1. orthorhombic LaTaO₄: DFT (r2SCAN) electronic contribution to the dielectric constant from r2SCAN 4.69; vs lab value: LaTaO4 (monoclinic P21/c): electronic permittivity = 4.63 (ceramic, 300 K, infrared reflectivity fit)
2. Ba₂Si₃O₈ (P2₁): DFT (r2SCAN) electronic contribution to the dielectric constant from r2SCAN 2.68
3. KGe₃As₃ (Pnma): DFT (r2SCAN) electronic contribution to the dielectric constant from r2SCAN 9.02
4. Ca₂Cd₂P₃ (C2/m): DFT (r2SCAN) electronic contribution to the dielectric constant from r2SCAN 9.89
5. MoS₂ (P6₃/mmc): DFT (r2SCAN) electronic contribution to the dielectric constant from r2SCAN 12.34; vs lab value: electronic permittivity = 15.2 (2H, in the basal plane, infrared reflectivity)
6. Ba₂Ge₂Se₅ (Pnma): DFT (r2SCAN) electronic contribution to the dielectric constant from r2SCAN 6.42
7. La3Ga5HfO14 (P321): DFT (r2SCAN) electronic contribution to the dielectric constant from r2SCAN 3.83
8. Ba₃(PSe₄)(PO₄) (P1̄): DFT (r2SCAN) electronic contribution to the dielectric constant from r2SCAN 4.50
9. ordered Mg₀.₇₅Zn₀.₂₅S (Pmn2₁): DFT (r2SCAN) electronic contribution to the dielectric constant from r2SCAN 4.10
10. SrGa₂S₄ (Cccm): DFT (r2SCAN) electronic contribution to the dielectric constant from r2SCAN 4.85
11. Ag2SiS3 (P21/c): DFT (r2SCAN) electronic contribution to the dielectric constant from r2SCAN 5.96
12. ilmenite NaBiO₃: DFT (r2SCAN) electronic contribution to the dielectric constant from r2SCAN 4.01
13. Mg₅CdS₆ (P31m): DFT (r2SCAN) electronic contribution to the dielectric constant from r2SCAN 3.99
14. Ag₂InBSe₄ (I4̄): DFT (r2SCAN) electronic contribution to the dielectric constant from r2SCAN 8.18
15. Rb₂Mo₃O₁₀ (C2/c): DFT (r2SCAN) electronic contribution to the dielectric constant from r2SCAN 2.90
16. TlO(OH) (Pnma): DFT (r2SCAN) electronic contribution to the dielectric constant from r2SCAN 5.49
17. CsNdZnTe3 (Cmcm): DFT (r2SCAN) electronic contribution to the dielectric constant from r2SCAN 5.97
18. Rb₃Ca₂F₇ (P4₂/mnm): DFT (r2SCAN) electronic contribution to the dielectric constant from r2SCAN 2.05
19. monoclinic HfO2 (P21/c): DFT (r2SCAN) electronic contribution to the dielectric constant from r2SCAN 4.54; vs lab value: HfO2 (phase not stated): electronic permittivity = 4 (from refractive index squared)
20. Be₂PbSnP₄ (I4̄): DFT (r2SCAN) electronic contribution to the dielectric constant from r2SCAN 11.86
21. NaSrBO₃ (P2₁/c): DFT (r2SCAN) electronic contribution to the dielectric constant from r2SCAN 2.80
22. HgBeSe2 (I-42d): DFT (r2SCAN) electronic contribution to the dielectric constant from r2SCAN 7.86
23. Li2Ba4Cd3As6 (Cmcm): DFT (r2SCAN) electronic contribution to the dielectric constant from r2SCAN 10.50
24. PbHfO₃ (I4/m): DFT (r2SCAN) electronic contribution to the dielectric constant from r2SCAN 4.24
25. BaIn₂Sb₄ (Pnma): DFT (r2SCAN) electronic contribution to the dielectric constant from r2SCAN 20.21
26. Cs2AgNbSe4 (Fddd): DFT (r2SCAN) electronic contribution to the dielectric constant from r2SCAN 4.39
27. GaSe₂ (P1̄): DFT (r2SCAN) electronic contribution to the dielectric constant from r2SCAN 6.67
28. zircon-type TaBO₄: DFT (r2SCAN) electronic contribution to the dielectric constant from r2SCAN 4.78
29. Mg₂HgSe₃ (I4̄m2): DFT (r2SCAN) electronic contribution to the dielectric constant from r2SCAN 5.70
30. Zn₂SiO₄ (R3̄): DFT (r2SCAN) electronic contribution to the dielectric constant from r2SCAN 2.97
31. ordered Cd₀.₂Zn₀.₈O (I4̄m2): DFT (r2SCAN) electronic contribution to the dielectric constant from r2SCAN 5.17
32. ZnGeTeO6 (P312): DFT (r2SCAN) electronic contribution to the dielectric constant from r2SCAN 3.90